Calculated properties

crystal & symmetry & method & volume per atom [Å³/atom] & experiment \\
\hline
Zn3Se2Te & I-4m2, #119 & DFT-r2SCAN & 24.6 & - \\
ordered YNiAl1.5Ga0.5 & Cm, #8 & DFT-r2SCAN & 17.6 & - \\
TlCdFBr2 & P21/m, #11 & rev-vdW-DF2 & 27.5 & - \\
C54 TiSi2 & Fddd & PET-OMat-S (machine-learned potential) & 14.1 & volume 14.14 Å³/atom (diffraction) \\